Simulation summary

When Heusler ScPd2Sn (Fm-3m) is calculated with r²SCAN, the electrical resistivity at 300 K is 47.3 μΩ-cm. In experiments on it, the resistivity is 86.38 μΩ cm (polycrystal, 300 K, ac van der Pauw four-probe). We ran vdW-DF-cx on Be2SnSiAs4 (I-4) (-1.6% biaxial strain in the (110) plane) and found that its cell volume per atom is 20.2 Å3/atom. We ran GGA-PBEsol on Sc2ZrGaC (P4/mmm) and found that its elastic tensor component C33 is 312.9 GPa, its elastic tensor component C44 is 80.24 GPa, its polarization-averaged intraband plasma energy is 3.149 eV, its Drude ħω_p (ab-plane component) is 2.867 eV, its c-axis unscreened plasma energy is 3.647 eV and its orientation-averaged ρλ product is 20.57 10⁻¹⁶ Ω m². We ran HSE06+D3(BJ) on gray As (R-3m) (-2% uniaxial strain along [11-20]) and found that its computed VBM–CBM gap is 0.00 eV. Measurements on unstrained As (amorphous) find a band gap of 1.18 eV (300 K). We ran GGA-PBEsol on Na4AgI5 (Immm) and found that its cell volume per atom is 31.4 Å3/atom. When Mg2Hg4Se5S (Cm) (+1.5% biaxial strain in the (100) plane) is calculated with HSE06, the length of lattice vector a is 7.290 Å, the b-axis lattice constant is 13.03 Å, the cell length c is 7.110 Å, the density is 6.285 g cm⁻³, the average nearest-neighbour interatomic distance is 2.576 Å and the distance from selenium to the closest atom in its first coordination shell is 2.578 Å. When In4AlPAs4 (R3m) (-2% uniaxial strain along [11-20]) is calculated with HSE06, the computed minimum direct energy gap is 0.869 eV, the energy relative to the unstrained structure is 3.111 meV/atom and the σ_uniaxial (tensile > 0) is -1.872 GPa. When Zn5SeTe4 (R3m) is calculated with GGA-PBEsol, the computed VBM–CBM gap is 0.68 eV. When LaPdSiN (P4/nmm) is calculated with HISS, the computed VBM–CBM gap is 0.00 eV. When NiPt5Fe2 (I4/mmm) is calculated with WC, the mean density of states in a window of roughly ±0.2 eV centred on EF is 1.045 states/eV per atom, the spin polarization P close to the Fermi level is -50.26 % and the largest on-site spin moment is 3.199 Bohr magnetons. We ran HSE06 on Bi2O2S (bismuth oxysulfide) (P-3m1) (+2% biaxial strain in the (0001) plane, other dimensions held) and found that its average nearest-neighbour interatomic distance is 2.438 Å, its distance from bismuth to the closest atom in its first coordination shell is 2.296 Å and its longest Bi–neighbour distance in the first coordination sphere is 2.423 Å. When ZrMn2As2 (I4/mmm) is calculated with r²SCAN, the E_form is -0.52 eV atom⁻¹. When AlBNP (Pmc21) is calculated with r²SCAN, the longest P–neighbour distance in the first coordination sphere is 2.021 Å. We ran BEEF-vdW on VZrCN (P4/nmm) and found that its mean density of states in a window of roughly ±0.2 eV centred on EF is 0.482 states/eV per atom. When Ca2Co3Pt (R-3m) is calculated with WC, the mean density of states in a window of roughly ±0.2 eV centred on EF is 1.050 states/eV per atom, the spin polarization P close to the Fermi level is -58.50 % and the largest on-site spin moment is 1.531 Bohr magnetons. When YLuNi2Sb2 (P-4m2) is calculated with GGA-PBEsol, the computed VBM–CBM gap is 0.26 eV.